First-principles data

| Compound | Space group | System | experimental value | Functional | Remark | Result |
|---|---|---|---|---|---|---|
| Li2V2P6O18·14H2O | P1, No. 1 | - | - | r2SCAN+U | - | gain of a spin spiral over the lowest collinear order 0.0 meV per magnetic atom; angle from collinear of the spiral's nearest spins that turn 0.00 °; twist of the spin spiral 0 ° per nm |
| NiIn2Sb3 | I4cm, No. 108 | - | - | r2SCAN+rVV10 | - | density 7.40 g/cm³; energy above competing phases 277 meV/atom; cohesive energy 3.05 eV/atom; states at Fermi level 0.32 per eV per atom |
| MnFe2IrB2 | I41md | (001) surface | - | r2SCAN meta-GGA | - | surface energy 2.62 J/m² |
| WBi | P2/m, No. 10 | - | - | r2SCAN+rVV10 | - | formation energy 0.06 eV per atom |
| ScFe2Sn | I4/mmm | - | - | r2SCAN meta-GGA | - | formation energy -0.04 eV per atom |
| In5SnBi3 (210) surface | P-43m, No. 215 | - | - | r2SCAN+rVV10 | - | surface energy 0.52 J/m² |
| Gd2FeCrO6 | P2_1/c, No. 14 | - | - | r2SCAN+U | - | density 7.57 g/cm³; energy above competing phases 7 meV/atom |
| Co3SnSi | P-6m2, No. 187 | - | - | r2SCAN meta-GGA | - | volume 13.6 Å³ per atom |
| ScNi2Al2Si | Pmmn | - | - | r2SCAN meta-GGA | - | formation energy -0.70 eV per atom |
| NbW3O8 | Fmmm, No. 69 | - | - | r2SCAN+U | - | volume 11.8 Å³ per atom |
| ScPdAs | Pnma | - | - | r2SCAN meta-GGA | - | density 7.33 g/cm³; energy above competing phases -21 meV/atom; cohesive energy 4.88 eV/atom; states at Fermi level 0.03 per eV per atom |
| LiLa2YHfTiO9 (01-1) surface | P-1, No. 2 | - | - | r2SCAN meta-GGA | - | surface energy 1.28 J/m² |
| Pt2ThO4 | I4_1/a, No. 88 | - | - | r2SCAN meta-GGA | - | bulk modulus 203 GPa |
| orthorhombic silicon disulfide | - | - | formation enthalpy = -250 kJ/mol (298 K, thermochemical tables) | r2SCAN meta-GGA | - | formation energy -0.76 eV per atom |
| Tb2MgS4 | Cmc21 | - | - | TASK | 4f levels left out | calculated band gap 2.38 eV |
| LiCu3MnTeO6 | C2, No. 5 | - | - | r2SCAN+U | - | formation energy -1.31 eV per atom |